Calculated properties

Compound	Space group	Functional	Volume per atom [A^3/atom]	observed
SiO2	C2221	Tersoff (force field)	15.7	volume = 15.08 Å³/atom (diffraction)